1. ScAlSi (space group I4/mmm): r²SCAN volume 17.2 Å³ per atom
2. Li<sub>2</sub>ClI (space group I-42d): GGA-PBEsol volume 25.4 Å³ per atom
3. Cs<sub>2</sub>KRbPt<sub>2</sub>C<sub>4</sub> (space group Cm): r²SCAN volume 27.4 Å³ per atom
4. TaNb<sub>4</sub>Mo (space group Cmmm), uniaxial strain ∥ [100]: +2%: GGA-PBEsol volume 17.2 Å³ per atom
5. BaPb<sub>4</sub>SnS<sub>6</sub> (space group C2/m): HSE06 volume 27.4 Å³ per atom
6. Cu<sub>2</sub>HgCl<sub>2</sub>Br<sub>2</sub> (space group C2): GGA-PBEsol volume 25.2 Å³ per atom
7. CoRhSi<sub>4</sub> (space group I422): HSE06 volume 12.8 Å³ per atom
8. InAl<sub>2</sub>PAs<sub>2</sub> (space group I-4m2), uniaxial strain ∥ [110]: -2%: PET-MAD-S 1.6 (machine-learned potential) volume 23.6 Å³ per atom
9. zincblende CuO, uniaxial strain ∥ [110]: +2.4%: MS-B86bl volume 11.5 Å³ per atom; vs experiment: unstrained CuO (C2/c): volume 10.13 Å³/atom (diffraction)
10. Sc<sub>2</sub>PSb (space group P4/mmm): LDA+U volume 20.8 Å³ per atom
11. Hf2InB2 (space group Cmmm): HSE06 volume 14.9 Å³ per atom
12. LiHgBr<sub>3</sub> (space group C2/m): r²SCAN+D3(BJ) volume 28.9 Å³ per atom
13. NbMo<sub>2</sub>Pt (space group Ama2): PET-MAD-S 1.6 (machine-learned potential) volume 16.1 Å³ per atom
14. CdMgS<sub>2</sub> (space group Pmn2<sub>1</sub>): optB88-vdW volume 24.2 Å³ per atom
15. Mg<sub>2</sub>SbAsO<sub>6</sub> (space group Cmcm): MACE-MPA-0 (machine-learned potential) volume 13.5 Å³ per atom
16. AuIn<sub>4</sub> (space group Ccce): PET-OMat-S (machine-learned potential) volume 26.0 Å³ per atom
17. InRhTe2 (space group R-3m): MACE-MPA-0 (machine-learned potential) volume 31.2 Å³ per atom
18. CoNi<sub>3</sub>Al<sub>8</sub> (space group Pm-3m): GGA-PBEsol volume 14.8 Å³ per atom
19. AuGaSe<sub>2</sub> (space group I-42m): GGA-PBEsol volume 25.8 Å³ per atom
20. CdI2-type PtO<sub>2</sub>: r²SCAN+D3(BJ) volume 11.5 Å³ per atom
21. MnFeInGa (space group Pmmm), -3% biaxial strain parallel to (010): optB88-vdW volume 14.4 Å³ per atom
22. Mg<sub>4</sub>SnTe<sub>5</sub> (space group I4/mmm): MACE-MPA-0 (machine-learned potential) volume 28.1 Å³ per atom
23. MnFeNiGa (space group F-43m), 5 GPa: SCAN volume 11.3 Å³ per atom
24. SrOs2O6 (space group P-31m), +1.5% biaxial strain in the (0001) plane: r²SCAN-L volume 14.2 Å³ per atom
25. ZrGe<sub>2</sub> (space group Fddd): optB86b-vdW volume 18.0 Å³ per atom; vs experiment: ZrGe2 (Cmcm): volume 17.78 Å³/atom (diffraction)
26. Rb<sub>2</sub>HgGeSe<sub>4</sub> (space group I-42m), -1% biaxial strain parallel to (100): PET-OMat-S (machine-learned potential) volume 31.3 Å³ per atom
27. LaCd<sub>2</sub> (space group Fd-3m): r²SCAN+SOC volume 26.0 Å³ per atom
28. YZrCu<sub>2</sub>Ge<sub>2</sub> (space group P-6m2): r²SCAN+SOC volume 17.8 Å³ per atom
29. WV<sub>4</sub> (space group P-1): GGA-PBEsol volume 13.5 Å³ per atom
30. NaS (space group R3m): HSE06 volume 22.8 Å³ per atom; vs experiment: NaS (R-3m): volume 26.23 Å³/atom (diffraction)
31. Ti<sub>2</sub>PtPd (space group Cmmm): TM volume 15.1 Å³ per atom
32. Cd<sub>3</sub>Sc<sub>3</sub>Sb<sub>3</sub>SeS<sub>2</sub> (space group Cm): r²SCAN volume 30.9 Å³ per atom